MS-PBEl run on In₂Hg₂Sr (I4/mmm) finished: calculated bandgap = 0.00 eV
rVV10 run on In₂Ca₂S₅ (P3̄m1) finished: calculated minimum direct band gap = 0.466 eV
r²SCAN run on Zr₃Ge₃N₈ (R3̄m) finished: softest optical mode frequency at q = 0 (negative if unstable) = 102.1 cm-1, mean κ_lat (T = 300 K) = 5.962 W/(m·K), in-plane (⊥ c) lattice thermal conductivity at 300 K = 5.087 W/(m·K), κph ∥ c at 300 K = 7.710 W/(m·K), average lattice thermal conductivity of the isotopically pure crystal at 300 K = 6.002 W/(m·K)
PBEsol run on NiSi₂ (Pnnm) finished: softest optical mode frequency at q = 0 (negative if unstable) = 32.23 cm-1
r²SCAN+D3(BJ)-ATM run on HgCdSTe (R3m), -3.6% equibiaxial strain in (101̄0) finished: volume = 28.9 Å3/atom
PBEsol+D3(BJ) run on PbZnAg₂S₄ (I4̄) finished: softest optical mode frequency at q = 0 (negative if unstable) = 17.72 cm-1
RS-DDH run on IrLiRb₂I₆ (P3̄m1), pressure: 4 GPa finished: calculated bandgap = 2.62 eV
LDA run on TaTe₂H (R3m) finished: softest optical mode frequency at q = 0 (negative if unstable) = 112.8 cm-1, average electronic part of the relative permittivity = 14.05, long-wavelength refractive index n∞ averaged over polarisation directions = 3.749
PBEsol run on V₂S₃ (R3̄c), pressure: 4 GPa (remark: without LO-TO splitting) finished: ω_max(Γ) = 463 cm-1
HISS run on MoAs₂ (C2/m), -1.6% equibiaxial strain in (001) finished: volume = 15.9 Å3/atom [observed: unstrained MoAs2 (C2): volume = 16.77 Å³/atom (diffraction)]
r²SCAN run on β-cristobalite SiO₂ (I4̄2d), uniaxial strain ε = +2% along [110] finished: E_strain = 0.573 meV per atom, stress along the uniaxial loading direction (positive for tension) = 1.021 GPa
GW (G0W0@r²SCAN) run on Al4Se4BrClI2 (P1) finished: calculated bandgap = 3.96 eV
LDA+SOC run on GaMnGe (P4/nmm), -2.4% [100] uniaxial strain, lateral dimensions fixed finished: electronic DOS in a window of about ±0.2 eV centered on the Fermi energy = 0.741 states/eV per atom, largest local magnetic moment (spin contribution) = 1.970 μB, largest magnitude of the atomic orbital moment μL = 0.028 μB [observed: unstrained GaMnGe (Cu2Sb type, P4/nmm): ordered moment = 1.66 μB (for Mn, M(I) site)]
PET-MAD-S 1.6 (machine-learned potential) run on LaAlSe2 (P21) finished: volume = 25.4 Å3/atom
TPSS run on Ta₄CO₃ (Pm3̄m) (remark: doubtful: it includes the strain energy of another functional's geometry) finished: formation enthalpy = -0.95 eV atom⁻¹
HSE06 run on Al₂InNP₂ (I4̄m2), +0.75% [100]/[001] shear strain finished: calculated minimum direct band gap = 1.058 eV